Computed values

At the r²SCAN level, SnSi4Ge2C (Pm, No. 6) (-1% (001) biaxial strain) shows a unit cell dimension a of 6.149 angstrom, a b-axis lattice constant of 3.742 angstrom, a c lattice constant of 6.677 angstrom, a theoretical density of 4.197 g cm⁻³, a mean NN distance of 2.175 angstrom and a smallest first-neighbour distance of silicon of 1.885 angstrom.

According to r2SCAN+SOC, Ti2AuB2 (Cmmm, No. 65) has a formation enthalpy of -0.82 eV atom⁻¹.

At the PET-MAD-S 1.6 (machine-learned potential) level, SrCaCd (P4/nmm) shows a softest optical mode frequency at q = 0 (negative if unstable) of 58.20 cm⁻¹.

At the GGA-PBEsol level, MoHgInF6 (P312, No. 149) (in the MoZnInF6 lattice) shows a max. atomic spin moment ms of 1.796 μ_B.

According to rVV10, VS2 (R-3m, No. 166) (-0.8% (0001) biaxial strain) has a theoretical band gap of 0.00 eV.

At the TPSS level, PbO (Imm2, No. 44) (+1.6% (001) biaxial strain) shows an atomic volume of 19.5 Å3/atom. Experimentally, unstrained PbO (P4/nmm) has a volume of 19.64 Å³/atom (diffraction).

According to AM05, VMoSi (Ima2) has a theoretical band gap of 0.00 eV.

According to HSE, TaTi2Ru3 (P4/mmm, No. 123) has a formation enthalpy of -0.85 eV atom⁻¹.